formula, space group, case, functional, mean atomic volume [A^3/atom], experimental value
Mg2AgRbSb2, No. 99, -, MS-B86bl, 33, -
Ba2SiS4, P21/m, -, PET-OMat-S (machine-learned potential), 28, -
Ti2Ge, No. 129, -, vdW-DF2, 17, -
Mg2OS, No. 59, 2 GPa, PBEsol, 13, -
FePt4, I4/m, -, EAM (force field), 14, -
RaCaSeTe, R3m, -, AM05, 35, -
BiTiSe2, No. 187, -, TM, 24, -
RhV, No. 10, "(001) biaxial strain, ε = +1%", vdW-DF3-opt2, 14, unstrained RhV (P4/mmm): volume = 13.58 Å³/atom (diffraction)
tin ditelluride, No. 139, -, rVV10, 33, -
In4SnSe7, No. 164, -, r2SCAN+rVV10, 26, -
ordered Si0.25Ge0.75, No. 160, "(0001) biaxial strain, ε = +3%", Tersoff (force field), 23, -
caesium hexachloroniobate(V), No. 148, 6 GPa, r2SCAN-L, 23, -